In experiments on K (Im-3m), the volume is 75.62 Å³/atom (diffraction). K [Im-3m] was studied in rSCAN, where its cell volume per atom equals 76.9 A^3/atom.

Within GGA-PBE, GaSb-I (+1% (001) biaxial strain) is found to have a cell volume per atom of 30.6 A^3/atom.

VTiSi4 [F222] was studied in optB88-vdW, where its cell volume per atom equals 13.6 A^3/atom.

Experiment gives unstrained CdH2O2 (Cm) a volume of 9.85 Å³/atom (diffraction). Within PBEsol+D3, hexagonal CdH₂O₂ (-1% (0001) biaxial strain) is found to have a cell volume per atom of 9.1 A^3/atom.